Task: estimate the PET-OMat-S (machine-learned potential) result for the (100) surface of Ti2Co2Cu (P4/mbm) (6.7 Å film).
Answer: specific surface energy 1.97 J/m²

Q: What does optB88-vdW give for the Mn_Co defect in fct PtCo (25% Mn doping)?
A: The D(E) averaged from about 0.4 eV below to about 0.4 eV above EF is 1.157 states/eV per atom, the spin polarization around the Fermi energy is -35.22 %, the total spin moment ms of the cell is 10.25 Bohr magnetons and the maximum local spin moment is 3.390 Bohr magnetons.

Task: estimate the PBEsol result for MnFe2Ni (P4mm) (remark: doubtful).
Answer: formation enthalpy 0.00 eV/atom

Q: What does r²SCAN+D4 give for the P_B defect (site 2 of 3) in Al₃Mg₂B₁₀ (P6/mmm) (10% P doping)?
A: The D(E) averaged from about 0.4 eV below to about 0.4 eV above EF is 0.113 states/eV per atom.

Q: What does r²SCAN+SOC give for α-Ta2C (P-3m1)?
A: The average volume per atom is 13.8 Å³/atom.
In experiments on it, the volume is 13.77 Å³/atom (293 K, diffraction).

Task: estimate the SCAN+rVV10 result for a (001) slab of ZnAs₂ (zinc diarsenide) (P4₃2₁2) (t_film = 14.5 Å).
Answer: electron affinity (EA) 3.60 eV

Q: What does r²SCAN+D3(BJ) give for Ni₄TiZrTe₆ (Pm)?
A: The D(E) averaged from about 0.4 eV below to about 0.4 eV above EF is 0.761 states/eV per atom and the formation energy referenced to the P21/m phases of TiNi₂Te₃ and ZrNi₂Te₃ is 3.177 meV/atom.

Q: What does r2SCAN give for the V_Ni× defect in Cu₄Ag₂Ni (I4mm) (35-atom supercell, referenced to the pure elements)?
A: The energy of formation is 0.66 eV.

Task: estimate the PBEsol result for Ni₃Co₃Fe (I4mm).
Answer: net magnetization 1.31 Bohr magnetons per atom

Q: What does r2SCAN give for a (001) slab of Pb₂O₃ (lead sesquioxide) (Pnma) (t_film = 11.7 Å) (remark: doubtful: the cells may differ in a second way, such as a distortion that only some of them made, so their differences needn't come from the stated change)?
A: The valence band maximum below the vacuum level is 5.18 eV.

Q: What does SevenNet-l3i5 (machine-learned potential) give for the W_Nb defect (6-fold site) in V₂Nb₂C₃ (R3m) (on 1 of 8 sublattice sites)?
A: The substitution energy E_sub is 1.61 eV.

Task: estimate the PET-OMat-S (machine-learned potential) result for a neutral Au-on-Cr antisite in CrAu2 (I4/mmm) (24-atom cell, Au-rich).
Answer: energy of formation 0.07 eV